DFT results

Compound  Symmetry  Case  Theory  Remark  Result  measured
demicheleite-(I) (BiSI)  Pnma  -  AM05  -  mh* (harmonic average over directions) 0.947 m_0  -
Cd3SeTe2  No. 187  -  DFT-PBEsol  -  volume per atom 25.9 Å^3/atom  -
HfSiO4  No. 119  -  DFT-r2SCAN  doubtful  mh* (harmonic average over directions) 5.545 m_0  -
Ti3TaSi4  Pmmm  -  PET-MAD-S 1.6 (machine-learned potential)  -  volume per atom 14.8 Å^3/atom  -
La2LuAlO6 (lanthanum lutetium aluminum oxide)  No. 12  +1.6% strain along the [001] axis, no transverse cell relaxation  DFT-r2SCAN  -  mh* (harmonic average over directions) 1.358 m_0; ΔE vs. the undeformed cell 3.140 meV atom⁻¹; σ_uniaxial (tensile > 0) 5.345 GPa  -
ordered TiGe0.25Si1.75  No. 5  shear strain of +1.2% between the [001] and [010] directions  DFT-r2SCAN  -  density of states N(E) averaged over approximately EF ± 0.4 eV 0.337 states/eV per atom; ΔE vs. the undeformed cell 0.460 meV atom⁻¹; τ_shear 0.883 GPa  -
AgTlV2O6  C2/c  -  PBE+U  -  volume per atom 16.7 Å^3/atom  volume = 15.63 Å³/atom (diffraction)
LaLuAl2O6 (lanthanum lutetium aluminum oxide)  No. 123  under an applied pressure of 3 GPa  DFT-PBEsol  -  CBM effective mass 0.49 m_0  -